Simulation summary

MgHgS2 [P-4m2] / DD-r2SCANH with spin-orbit coupling / calculated band gap: 2.6 eV
K3AuSn4 [Pmmn] / HSE06 hybrid DFT / calculated band gap: 0.7 eV
thiospinel MgCr2S4 / r2SCANh / calculated band gap: 2.4 eV
Cd2TeSe [P-4m2] / HSE06 hybrid DFT / calculated band gap: 1.4 eV
DyRu2B [P6222] / r2SCAN meta-GGA (remark: 4f levels left out) / calculated band gap: 0.0 eV
YAgCr2O8 [I-4m2] / HSE06 hybrid DFT / calculated band gap: 2.4 eV
SnVO4 [Cmmm] / r2SCAN+U / calculated band gap: 1.2 eV
La2RhZn16 [R3m] / r2SCAN meta-GGA / calculated band gap: 0.0 eV
cation-ordered wurtzite Zn3WN4 / HSE06 hybrid DFT / calculated band gap: 3.9 eV; vs experimental value: band gap = 4.0 eV (powder, diffuse reflectance)
CdAlBiTe [Pca21] / HSE06 hybrid DFT / calculated band gap: 0.9 eV
Li2V4O11 [C2/m] / DD-r2SCANH / calculated band gap: 3.2 eV
MgNi3P2 [C2/m] / r2SCAN meta-GGA / calculated band gap: 0.0 eV
Cu2CdCl4 [P-42m] / HSE06 hybrid DFT / calculated band gap: 2.5 eV
Pd14GaSi [P4/mmm] / r2SCAN meta-GGA / calculated band gap: 0.0 eV
CaMg3SiN4 [I41/a] / HSE06 hybrid DFT / calculated band gap: 3.7 eV
Al2VO5 [C2/c] / r2SCANh / calculated band gap: 2.4 eV